Simulation summary

According to PET-MAD-S 1.6 (machine-learned potential), K2HgSiSe4 (I-4, tetragonal) has a lowest optical phonon at the zone centre (negative if imaginary) of 23.41 cm⁻¹. According to PBEsol+D3(BJ), Ga2InP2As (Imm2) (remark: doubtful: it includes the strain energy of another functional's geometry) has a formation energy of -0.25 eV per atom. At the MACE-MPA-0 (machine-learned potential) level, Ge2Sb2Se2Te3 (Cm, monoclinic) (under biaxial strain of +3% in the (001) plane) shows an energy relative to the unstrained cell of 11.43 meV/atom and a mean in-plane stress, positive in tension of 1.862 GPa. At the PBE+D3 level, CaMg2Sb2 (P-3m1, trigonal) (ε_[1-100] = +1.2%, uniaxial) (remark: doubtful: the cell isn't fully relaxed) shows a volume of 28.7 Å³ per atom. Measurements on unstrained CaMg2Sb2 (P-3m1) find a volume of 28.51 Å³/atom (diffraction).